Computed values

At the Boltzmann equation in r2SCAN+U level, double perovskite Ca2NiWO6 (remark: without scattering by spins) shows a ratio of the best direction's lattice thermal conductivity to the worst's at 300 K by the Boltzmann equation in r2SCAN+U of 1.20, a lattice thermal conductivity in its worst direction at 300 K by the Boltzmann equation in r2SCAN+U of 4.67 W/(m K) and a mean lattice thermal conductivity in r2SCAN+U at 300 K of 5.10 W/(m K). At the HSE06 hybrid DFT level, Ba3Y4O9 (R3) (remark: without LO-TO splitting) shows a highest zone-center phonon of 657 cm⁻¹. According to strained cells' levels (r2SCAN, without spin-orbit coupling), Zn3MoN4 (No. 31) has a holes' deformation potential of 1.0 eV. According to r2SCAN meta-GGA, ZrPtGa (P-62c) has a volume of 18 Å³ per atom. According to Boltzmann equation in the hybrid HSE06, NiGe(BO3)2 (No. 148) (remark: without scattering by spins) has a ratio of the best direction's lattice thermal conductivity to the worst's at 300 K by the Boltzmann equation in HSE06 of 1.39, a lattice thermal conductivity in its worst direction at 300 K by the Boltzmann equation in HSE06 of 15.50 W/(m K), a mean lattice thermal conductivity at 300 K by the Boltzmann equation in HSE06 of 19.55 W/(m K) and a mean lattice thermal conductivity in HSE06 at 300 K in grains of 20 nm of 6.69 W/(m K). At the HSE06 hybrid DFT level, Ga27As25N2 (P1) shows a theoretical band gap with spin-orbit coupling of 0.76 eV. At the r2SCAN, from the Fermi surface level, Rh4Zn3Sb (No. 229) shows a mean plasma frequency of 4.17 eV. According to HSE06 hybrid DFT, Er3GaTe2 (No. 71) (remark: 4f levels left out) has a theoretical band gap of 0.0 eV. According to Boltzmann equation in r2SCAN, Ce5Hf2O12 (No. 12) has a share of the lattice thermal conductivity that is tunnelling between modes at 300 K by the Boltzmann equation in r2SCAN of 9.17 % and a mean width of the phonons, as a share of their frequency, at 300 K by the Boltzmann equation in r2SCAN of 2.32 %. At the Boltzmann equation in r2SCAN level, α-Al2O3 (R-3c) shows a share of the lattice thermal conductivity that is tunnelling between modes at 300 K by the Boltzmann equation in r2SCAN of 1.71 %, a ratio of the best direction's lattice thermal conductivity to the worst's at 300 K by the Boltzmann equation in r2SCAN of 1.10, a lattice thermal conductivity in its worst direction at 300 K by the Boltzmann equation in r2SCAN of 34.67 W/(m K), a mean width of the phonons, as a share of their frequency, in r2SCAN at 300 K of 0.7 % and a mean lattice thermal conductivity at 300 K by the Boltzmann equation in r2SCAN of 35.85 W/(m K). In experiments on Al2O3 (R-3c), the thermal conductivity is 30 W/(m K) (sapphire (α), 300 K). According to r2SCAN meta-GGA, Hf4ZrN4 (No. 87) has a root-mean-square Fermi velocity of 4.93 10⁵ m/s, a plasma frequency along a of 4.66 eV, a plasma frequency along b of 4.66 eV and a plasma frequency along c of 4.08 eV. At the r2SCAN meta-GGA level, ZrNiIn (No. 189) shows a formation energy of -0.5 eV per atom. According to r2SCAN meta-GGA, the (11-26) surface of Mg3MnNi8 (R3m) has a surface energy of 1.9 J/m². At the r2SCAN+rVV10 level, orthorhombic perovskite LaScO3 shows a formation energy of -3.9 eV per atom. According to r2SCAN meta-GGA, Sc3Ni2In3 (21-30) (No. 189) (NM calculation) has a surface energy of 1.4 J/m². According to r2SCAN+rVV10, La2NiSi (No. 38) has a density of 6.35 g/cm³, an energy above competing phases of 32 meV/atom, a cohesive energy of 5.12 eV/atom and a states at Fermi level of 0.65 per eV per atom. According to r2SCAN meta-GGA, Zr4CoGa3 (110) (No. 25) has a surface energy of 1.7 J/m². According to r2SCAN meta-GGA, CeAuIn (No. 189) has a shear modulus of 35 GPa and a Young's modulus of 90 GPa. At the HSE06 hybrid DFT level, NaNbS2 (P63/mmc) shows a volume of 18 Å³ per atom. As measured, it has a volume of 17.81 Å³/atom (diffraction). According to r2SCAN meta-GGA, ZnInGeAs3 (301) (No. 21) has a surface energy of 0.6 J/m². At the r2SCAN meta-GGA level, LiYMgWO6 (No. 4) shows a formation energy of -2.9 eV per atom. According to r2SCAN, of the electrons alone, at long wavelengths, ilmenite-type ZnGeO3 has a birefringence of 0.043 and a refractive index of 2.002. At the GGA-PBEsol level, Ba4SI3 (No. 13) (wavelength: 1550, thickness: 10) shows a redness a* of 26, a yellowness b* of 45, a chroma C* of 52, a share of sunlight that a flat surface absorbs of 50 %, a transmittance of daylight through a film 10 nm thick of 87 % and a width of the hyperbolic range of photon energy of 0.00 eV. According to Boltzmann equation in r2SCAN, Na2GeTeO6 (No. 163) has a share of the lattice thermal conductivity that is tunnelling between modes at 300 K by the Boltzmann equation in r2SCAN of 4.04 %, a ratio of the best direction's lattice thermal conductivity to the worst's at 300 K by the Boltzmann equation in r2SCAN of 3.31, a lattice thermal conductivity in its worst direction at 300 K by the Boltzmann equation in r2SCAN of 3.21 W/(m K), a mean width of the phonons, as a share of their frequency, at 300 K by the Boltzmann equation in r2SCAN of 1.41 % and a mean lattice thermal conductivity in r2SCAN at 300 K of 8.15 W/(m K). At the r2SCAN+U+rVV10 level, BaCo(PO4)F (No. 19) shows a formation energy of -2.8 eV per atom. At the r2SCAN meta-GGA level, FeNiAl5 (No. 63) shows a density of 4.34 g/cm³, an energy above competing phases of 9 meV/atom, a cohesive energy of 4.25 eV/atom and a states at Fermi level of 0.19 per eV per atom. At the r2SCANh level, AgCu2TaS4 (P-42m) shows a volume of 23 Å³ per atom. According to r2SCAN meta-GGA, Tl3AsSe4 (010) (No. 62) has an ionization energy of 5.0 eV. At the Boltzmann equation in r2SCAN+U level, YCrO3 (No. 62) shows a share of the lattice thermal conductivity that is tunnelling between modes at 300 K by the Boltzmann equation in r2SCAN+U of 4.00 % and a mean width of the phonons, as a share of their frequency, in r2SCAN+U at 300 K of 1.4 %. At the r2SCAN+rVV10 level, Sc4GeTe3 (No. 221) shows a volume of 24 Å³ per atom. At the r2SCAN meta-GGA level, TiMoRe2 (No. 225) shows a volume of 15 Å³ per atom. According to HSE06 hybrid DFT, ordered Cd0.2Zn0.8Se0.8S0.2 (No. 44) has a formation energy of -0.9 eV per atom.